{"compound": "rhombohedral Al5P2BiSb2", "space_group": "R3m, #160", "method": "DFT-PBEsol", "atomic volume [Å³/atom]": 26.0}
{"compound": "monoclinic Na5TlFeO4", "space_group": "Cc, #9", "method": "PBE+U", "atomic volume [Å³/atom]": 15.4}
{"compound": "monoclinic Y2TaNbO8", "space_group": "P2, #3", "method": "DFT-PBEsol", "atomic volume [Å³/atom]": 12.1}
{"compound": "monoclinic Mo4S6TeSe", "space_group": "Pm, #6", "method": "GFN1-xTB (tight binding)", "remark": "doubtful: it relaxed to a cell whose proportions differ from the given one's by over 8%", "atomic volume [Å³/atom]": 18.3}
{"compound": "WNb10", "space_group": "C2/m", "method": "PET-OMat-S (machine-learned potential)", "atomic volume [Å³/atom]": 18.1}
{"compound": "monoclinic Zr2Ti2Si3GeTe4", "space_group": "Cc, #9", "method": "PET-MAD-S 1.6 (machine-learned potential)", "remark": "doubtful: it relaxed to a cell whose proportions differ from the given one's by over 8%", "atomic volume [Å³/atom]": 22.0}
{"compound": "Cu2Te", "space_group": "C2/m", "method": "r2SCAN+rVV10+SOC", "atomic volume [Å³/atom]": 18.7}
{"compound": "trigonal Zn4S2SeTe", "space_group": "P3m1, #156", "method": "DFT (LDA)", "atomic volume [Å³/atom]": 21.2}
{"compound": "Nb2CSe2", "space_group": "P-3m1", "method": "HSE06+D3(BJ)", "atomic volume [Å³/atom]": 16.0}
{"compound": "orthorhombic CBr3F", "space_group": "Pnma, #62", "system": "P = 6 GPa", "method": "DFT (LDA)", "atomic volume [Å³/atom]": 18.3}
{"compound": "hexagonal ReSTe", "space_group": "P63mc, #186", "method": "DFT (LDA)", "atomic volume [Å³/atom]": 19.7, "expt.": "ReSTe (F-43m): volume 21.11 Å³/atom (296 K, diffraction)"}
{"compound": "monoclinic Ti12FeCo3", "space_group": "C2/m, #12", "method": "EAM (force field)", "atomic volume [Å³/atom]": 16.0}
{"compound": "FePtPd3Ir3", "space_group": "Pmm2", "system": "spins parallel", "method": "DFT (LDA)", "atomic volume [Å³/atom]": 13.8}
{"compound": "trigonal Co2AlSn2", "space_group": "P-3m1, #164", "system": "biaxial ε∥ = +1%, (10-10) plane", "method": "hybrid DFT (HSE06)", "atomic volume [Å³/atom]": 15.7}
{"compound": "monoclinic AuZn5", "space_group": "P21/m, #11", "system": "biaxial ε∥ = -1.5%, (010) plane", "method": "DFT-PBEsol", "atomic volume [Å³/atom]": 14.5}
{"compound": "Li2CdSiS2Se2", "space_group": "Cc", "system": "-0.75% biaxial strain in the (001) plane", "method": "DFT (r2SCAN)", "atomic volume [Å³/atom]": 21.9}
{"compound": "monoclinic CaK2I4", "space_group": "C2/m, #12", "method": "DFT (r2SCAN)", "atomic volume [Å³/atom]": 42.5}
{"compound": "monoclinic Ti4Mo3", "space_group": "C2/m, #12", "system": "biaxial ε∥ = -3%, (100) plane", "method": "DFT-PBEsol", "atomic volume [Å³/atom]": 15.2}
{"compound": "tetragonal ZrCoGa5", "space_group": "P4/mmm, #123", "method": "MACE-MPA-0 (machine-learned potential)", "atomic volume [Å³/atom]": 16.1}
{"compound": "stannite Cu2ZnSiTe4", "space_group": "I-42m, #121", "system": "biaxial ε∥ = +0.8%, (001) plane", "method": "SevenNet-l3i5 (machine-learned potential)", "atomic volume [Å³/atom]": 27.3}
{"compound": "W6CoPtNi4", "space_group": "Amm2", "system": "-3% biaxial strain in the (100) plane", "method": "hybrid DFT (HSE06)", "atomic volume [Å³/atom]": 12.8}
{"compound": "cubic TaMo15", "space_group": "Pm-3m, #221", "system": "biaxial ε∥ = +1.5%, (001) plane", "method": "DFT-PBEsol", "atomic volume [Å³/atom]": 15.7}
{"compound": "PtSSe", "space_group": "R-3m", "system": "R-3m order with 38% unlike pairs", "method": "r2SCAN+D3(BJ)", "atomic volume [Å³/atom]": 20.5}
{"compound": "tetragonal Ca2MgGeN", "space_group": "P4/mmm, #123", "method": "DFT (r2SCAN)", "atomic volume [Å³/atom]": 19.7}